compound	space group	case	theory	remark	result	experimental value
WVS4	C2/m, monoclinic	two-dimensional (2D) nanosheet, 1-layer-thick film	PBE+D3(BJ)	-	average nearest-neighbour interatomic distance 2.362 Å; thickness between the outermost atoms 3.058 Å; lattice parameter a 3.158 Å; b-axis length 5.481 Å	-
InGaS3	R3c	-	GW (G₀W₀@PBE)	-	calculated energy band gap 1.1 eV	InGaS3 (P61): band gap 2.73 eV (imaging spectroscopic ellipsometry)
demicheleite-(I) (bismuth sulfoiodide)	-	selenium-for-iodine substitution, sublattice concentration 1/8	MACE-MPA-0+D3(BJ) (machine-learned potential)	-	substitution energy 1.3 eV	-
Zn3SSe2	P3m1, trigonal	(11-20) slab, film 4.0 angstroms in thickness	PBE+D4	doubtful: it includes the strain energy of another functional's geometry	surface energy γ 0.5 J/m2	-